## tantalum tin selenide (TaSnSe4) (P-3m1), ε_biax = +3% in the (0001) plane
r²SCAN results
density of states N(E) averaged over approximately E_F ± 0.2 eV: 0.383 states/eV per atom

## 24R-SiC (R3m), +1.2% biaxial strain in the (0001) plane
MACE-MPA-0 (machine-learned potential) results
volume: 10.8 Å^3/atom
observed: unstrained SiC (24-layer polytype, R3m): volume = 10.37 Å³/atom (diffraction)

## Pb5S2Se3 (R-3m)
GGA-PBE results
effective mass of electrons: 0.14 m_e

## TiV2NbO8 (Cmmm)
GGA-PBE results
density of states N(E) averaged over approximately E_F ± 0.4 eV: 0.447 states/eV per atom
spin polarization near the Fermi level: 91.29 %
highest spin magnetic moment among all atomic sites: 1.352 μ_B